Crystal & Symmetry & Method & PBEsol volume at 300 K including vibrational effects [Å³ per atom] & expt. \\
\hline
marcasite-type ruthenium diphosphide & Pnnm, no. 58 & PBEsol, at 300 K with vibrations & 14.38 & volume = 14.42 Å³/atom (diffraction) \\
Ge$_{2}$P & F$\bar{4}$3m, no. 216 & PBEsol, at 300 K with vibrations & 21.74 & - \\
ThRuBN & P4/nmm, no. 129 & PBEsol, at 300 K with vibrations & 13.51 & - \\
ZrGe & Cmcm & PBEsol, at 300 K with vibrations & 18.46 & - \\
intermetallic Li$_{4}$PdCd$_{3}$ & I4/mmm, no. 139 & PBEsol, at 300 K with vibrations & 16.44 & - \\
Zr$_{5}$Pb$_{3}$Ge (zirconium lead germanide) & P6$_{3}$/mcm, no. 193 & PBEsol, at 300 K with vibrations & 21.76 & - \\
SrB$_{3}$C$_{3}$ & Pm$\bar{3}$n, no. 223 & PBEsol, at 300 K with vibrations & 8.23 & - \\
Zr5SiBi3 & P63/mcm & PBEsol, at 300 K with vibrations & 21.68 & - \\
PaRu2P2 & P-3m1 & PBEsol, at 300 K with vibrations & 16.87 & - \\
intermetallic Li$_{2}$TmTl$_{5}$ & P4/mmm, no. 123 & PBEsol, at 300 K with vibrations & 23.38 & - \\
intermetallic ScNiAl$_{2}$ & Cmcm, no. 63 & PBEsol, at 300 K with vibrations & 15.75 & - \\
yttrium(III) sulfide (Y$_{2}$S$_{3}$) & R$\bar{3}$c, no. 167 & PBEsol, at 300 K with vibrations & 24.79 & Y2S3 (P21/m): volume = 23.57 Å³/atom (293 K, diffraction) \\
LaIrSi$_{3}$ (lanthanum iridium silicide) & I4mm, no. 107 & PBEsol, at 300 K with vibrations & 17.93 & volume = 18.04 Å³/atom (diffraction) \\
TmMgZn2 & Fm-3m & PBEsol, at 300 K with vibrations & 18.77 & - \\
CaTi$_{3}$N$_{4}$ (calcium titanium nitride) & R$\bar{3}$m, no. 166 & PBEsol, at 300 K with vibrations & 10.33 & - \\
Mg5Rh6As6 & Im-3m & PBEsol, at 300 K with vibrations & 16.30 & - \\
CuSi$_{2}$P$_{2}$ & I4$_{1}$/amd, no. 141 & PBEsol, at 300 K with vibrations & 18.03 & - \\
LaIr$_{2}$Ge$_{2}$ (lanthanum iridium germanide) & P4/nmm, no. 129 & PBEsol, at 300 K with vibrations & 18.50 & - \\
intermetallic TbMg & Pm$\bar{3}$m, no. 221 & PBEsol, at 300 K with vibrations & 26.68 & volume = 26.96 Å³/atom (diffraction) \\
Y3Th2CoC2 & Pmmm & PBEsol, at 300 K with vibrations & 21.71 & - \\
antiperovskite Ho$_{3}$AlC & - & PBEsol, at 300 K with vibrations & 22.26 & - \\
BeB$_{2}$C$_{2}$ & Pmmn, no. 59 & PBEsol, at 300 K with vibrations & 7.80 & - \\
intermetallic LiAuGa & P6$_{3}$/mmc, no. 194 & PBEsol, at 300 K with vibrations & 16.09 & - \\
Lu2CSb & P63/mmc & PBEsol, at 300 K with vibrations & 19.74 & - \\